Compound  Symmetry  Case  measured  Theory  Remark  Result
Li2N3  C2/m, monoclinic  -  -  LDA  -  ΔHf -0.26 eV atom⁻¹
2H-gallium arsenide  -  -  -  PBEsol  -  softest optical mode frequency at q = 0 (negative if unstable) 52.91 cm⁻¹
AlKO6Zr2  Amm2, orthorhombic  Amm2 symmetry before relaxation  -  r2SCAN  -  ΔHf -3.09 eV atom⁻¹
cubic gallium antimonide  -  -  -  SevenNet-0 (machine-learned potential)  -  mean atomic volume 30.0 Å³/atom
CN5Ti6  C2/m, monoclinic  (100)-plane biaxial strain: +2.25%, cell clamped out of plane  -  r2SCAN  -  computed band gap Eg 0.00 eV
low cristobalite (silica)  -  P = 12 GPa  SiO2 (phase not stated) at ambient pressure: band gap = 9.0 eV (indirect)  PBEsol  -  computed band gap Eg 5.81 eV
ordered Ga0.5Al0.5P  P3m1, trigonal  +2% strain applied along the [1-100] axis  -  PBEsol  -  E_strain 3.303 meV atom⁻¹; axial stress under uniaxial loading (tensile positive) 2.601 GPa
CrFeCoSi  F-43m  at 5 GPa  -  PBE  -  a 5.613 Å; mass density 7.318 g/cm³; mean nearest-neighbor separation 2.431 Å; shortest bond length from Si to its first coordination sphere 2.431 Å; maximum distance from Si to its first-shell neighbors 2.431 Å; relative change in volume ΔV/V0 -2.291 %
As2Ge2Te5  P-3m1, trigonal  (0001) in-plane biaxial strain of -3%  -  rev-vdW-DF2  -  mean atomic volume 26.9 Å³/atom
LaCuO2  P3m1  -  -  SevenNet-0 (machine-learned potential)  doubtful  ΔHf -2.01 eV atom⁻¹
AlGa2N3  P3m1, trigonal  (10-10) in-plane biaxial strain of -1.2%  -  PBE  -  E_strain 4.004 meV atom⁻¹; ⟨σ∥⟩ (tension positive) -4.621 GPa
PbSSeSn  Pmm2, orthorhombic  (001) in-plane biaxial strain of -2.25%  -  LDA  -  mean atomic volume 24.8 Å³/atom
CoIrSi4  R-3m, rhombohedral  -  -  MACE-MPA-0 (machine-learned potential)  -  VRH shear modulus G 37.91 GPa; Hill-averaged Young's modulus 106.0 GPa; C11 228.7 GPa; C12 142.1 GPa; C13 146.3 GPa; C33 248.1 GPa
gray As  R-3m  -  volume = 21.53 Å³/atom (diffraction)  r2SCAN+rVV10  -  mean atomic volume 21.9 Å³/atom
ordered Si0.5Ge2.5N4  R-3m, rhombohedral  -  -  PBE  -  mean atomic volume 10.2 Å³/atom
lead zirconate  Amm2, orthorhombic  (001)-plane biaxial strain: +2%, cell clamped out of plane  -  PBE  -  electron effective mass m* 0.37 mₑ
NbO5V  Cc, monoclinic  -  -  PET-OMat-S (machine-learned potential)  -  VRH shear modulus G 54.48 GPa; Hill-averaged Young's modulus 138.3 GPa; Hill-averaged Poisson ratio 0.269; longitudinal wave velocity of the polycrystalline aggregate 6.198 km s⁻¹; transverse elastic wave velocity in the polycrystal 3.484 km s⁻¹; Debye temperature from elastic wave velocities 506.5 K
Fe3Pd4Pt  I4/mmm, tetragonal  -  -  EAM (force field)  -  mean atomic volume 13.6 Å³/atom
zinc manganite  Imma, orthorhombic  (001) in-plane biaxial strain of +1%  -  PBE  -  net magnetic moment μ 0.29 μB per atom
ordered Ge0.75Si0.25O2  P2, monoclinic  (001) in-plane biaxial strain of -0.5%  -  GLLB-SC  -  electron effective mass m* 0.32 mₑ
B3N4Sb  P-6m2, hexagonal  -  -  rev-vdW-DF2  -  mean atomic volume 11.3 Å³/atom
Ge5Si  Imm2, orthorhombic  (001) in-plane biaxial strain of +1.5%  -  GFN1-xTB (tight binding)  -  softest optical mode frequency at q = 0 (negative if unstable) 68.02 cm⁻¹
AlBr2Cl2Li  Cm, monoclinic  -  -  PET-OMAD-S+D3(BJ) (machine-learned potential)  -  VRH shear modulus G 14.60 GPa; Hill-averaged Young's modulus 36.21 GPa
ordered SrTe0.75Se0.25  Pm-3m, cubic  -  -  LDA  -  ΔHf -1.93 eV atom⁻¹
cobalt(II) selenide  P63/mmc, hexagonal  lattice fixed to that of TiSe  -  PW91  -  net magnetic moment μ 0.51 μB per atom
ordered InAs0.5Sb0.5  R3m, rhombohedral  +1% strain applied along the [1-100] axis  -  MACE-MPA-0 (machine-learned potential)  -  mean atomic volume 33.0 Å³/atom
HfSe2Te2Zr  -  atomically thin sheet, uniaxial strain of +3% parallel to the shortest primitive vector  -  PBEsol  -  computed band gap Eg 0.00 eV
O5TiW  Pm, monoclinic  -3.6% strain applied along the [001] axis  -  PBEsol  -  a 6.195 Å; lattice constant b 3.708 Å; c 7.071 Å; mass density 6.378 g/cm³; mean nearest-neighbor separation 1.861 Å; shortest bond length from W to its first coordination sphere 1.778 Å
ordered LiIn0.5Al0.5  Fm-3m, cubic  lattice fixed to that of Li2AgAl  -  PBE  -  VRH shear modulus G 31.27 GPa; Hill-averaged Young's modulus 80.39 GPa; C11 75.11 GPa; C12 56.14 GPa; C44 65.44 GPa; Hill-averaged Poisson ratio 0.285
MgPb2S3  P-3m1, trigonal  -  -  PBE  doubtful: the gap is so narrow that the bands may be inverted  electron effective mass m* 0.32 mₑ
beta-manganese pyrovanadate  C2/m, monoclinic  -  Mn2V2O7 (alpha, triclinic, P-1): ordered moment = 5.19 μB (single crystal, for Mn, 4 K, single-crystal neutron diffraction refinement)  PBE  -  largest atomic spin magnetic moment 4.128 μB
MoSe2Te2Zr  Pm, monoclinic  -  -  PBE+D3(BJ)  -  mass density 6.986 g/cm³; mean nearest-neighbor separation 2.652 Å; a 6.132 Å; lattice constant b 3.538 Å; c 13.27 Å; β (conventional cell) 97.68 deg